BaSnPCl (space group R3m) by PET-OMat-S (machine-learned potential) -> average volume per atom 34.2 Å^3/atom
MgZn3O4 (space group I-42m), +1.5% biaxial strain in the (100) plane by PET-OMat-S+D3(BJ) (machine-learned potential) -> average volume per atom 12.2 Å^3/atom
MoWSe4 (space group P-3m1), ε_biax = +1.5% in the (0001) plane, all other strains zero by GFN1-xTB (tight binding) -> total energy per atom referenced to zero strain 4.779 meV atom⁻¹, ⟨σ∥⟩ (tension positive) 2.552 GPa
sodium niobate (space group Amm2) by r²SCAN -> theoretical minimum direct energy gap 3.336 eV [lab value: NaNbO3 (Pbcm): smallest direct gap 4.45 eV (295 K, spectroscopic ellipsometry)]